Calculated properties

(100)-oriented orthorhombic ordered Ta₀.₅Nb₀.₅N surface (space group Imm2), 4.4 Å thin film by DFT-PBEsol → γ_surf 3.35 J/m2
Li (space group Im-3m) by DFT-r2SCAN → bulk modulus B0 13 GPa; vs measured: bulk modulus 12.1 GPa (bcc, single crystal, from stiffness constants)
rhombohedral CuAl (space group R-3m), Pd_Cu center, on 1 of 16 sublattice sites by DFT-PBE → DOS within ~0.4 eV of EF 0.321 states/eV per atom
SnGeO4 (space group P21/c), (001) surface, 9.8 Å film by PBE+D3(BJ) (remark: doubtful: it includes the strain energy of another functional's geometry) → γ_surf 1.59 J/m2
AgCuS (space group Cmcm), (010) surface, 10.3 Å film by PBE+D3(BJ) (remark: doubtful: it includes the strain energy of another functional's geometry) → γ_surf 0.75 J/m2
orthorhombic Ir₂CoPdSi₈ (space group Cmmm) by DFT-r2SCAN → DOS within ~0.4 eV of EF 0.248 states/eV per atom
monoclinic ordered TiGe₀.₅Si₁.₅ (space group C2) by DFT (LDA) (remark: doubtful: it includes the strain energy of another functional's geometry) → formation energy from the elements -0.61 eV atom⁻¹
(110)-oriented tetragonal tin diselenide surface (space group I-42d), 8.9 Å thin film by DFT-r2SCAN → electron affinity 4.67 eV; vs measured: SnSe2 (P-3m1): electron affinity 5.18 eV (n-type)
(010)-oriented orthorhombic NiPtSi₂ surface (space group Pmc2₁), 11.6 Å thin film by PET-OMat-S (machine-learned potential) → γ_surf 1.83 J/m2
orthorhombic NiCoTi₂Si₈ (space group Cmmm), neutral Siᵢ center, 24-atom supercell, elemental reference states by DFT-PBE → ΔEf 0.03 eV
Al2AsSb (space group R3m), neutral As vacancy, 28-atom cell by revPBE+D3(BJ) (remark: doubtful: the moment doesn't fit the electron count, so bands are partly filled on this k-mesh) → calculated electronic gap between occupied and empty levels 0.000 eV
(110)-oriented orthorhombic ZnCuNiPt surface (space group Pmm2), 8.7 Å thin film by DFT-PBE → γ_surf 1.28 J/m2
(10-10)-oriented hexagonal PdTiGe surface (space group P-62m), 3.8 Å thin film by DFT-PBEsol (remark: doubtful: it includes the strain energy of another functional's geometry) → γ_surf 1.90 J/m2
NiNbO4 (space group P2/c), (001) surface, 9.9 Å film by r2SCAN+rVV10 → electron affinity 7.00 eV
FeMgClBr₃, nanosheet by DFT-PBE → largest atomic spin magnetic moment 3.466 μ_B
(100)-oriented monoclinic InAg₃ surface (space group C2/m), 15.1 Å thin film by DFT-r2SCAN (remark: doubtful: it includes the strain energy of another functional's geometry) → γ_surf 0.72 J/m2
rhombohedral alumina (space group R3m) by DFT-r2SCAN → volume 9.0 Å³ per atom; vs measured: Al2O3 (R-3c): volume 8.47 Å³/atom (300 K, diffraction)
WMoS2Te2 (space group Cm) by PET-OMAD-S+D3(BJ) (machine-learned potential) → formation energy from the elements -0.57 eV atom⁻¹
orthorhombic ordered K₀.₇₅Li₀.₂₅Ge (space group Pnma) by DFT-PBEsol → unit cell dimension a 7.635 angstrom, b lattice parameter 9.748 angstrom, unit-cell edge length c 12.33 angstrom
PtZrHfS₆, nanosheet by PBE0@PBE → electron affinity 4.34 eV
trigonal ReMoS₃Se (space group P3m1), neutral v_Re center, 24-atom supercell, elemental reference states by SevenNet-l3i5 (machine-learned potential) (remark: doubtful: it includes the strain energy of another functional's geometry) → ΔEf 1.21 eV
monoclinic ordered Mg₀.₂₅Zn₀.₇₅O (space group Pm), N_O center (site 4 of 4), 6.25% N-doped by DFT-PBE (remark: doubtful) → total spin moment ms of the cell 1 μ_B, largest atomic spin magnetic moment 0.468 μ_B
(0001)-oriented hexagonal-diamond germanium surface (space group P6₃/mmc), 10.0 Å thick hydrogen-passivated film by DFT-HSE06 → calculated minimum direct band gap 0.757 eV
(11-20)-oriented trigonal ordered In₀.₅Ga₀.₅Sb surface (space group P3m1), 4.5 Å thin film by DFT (LDA) → ionization potential 5.20 eV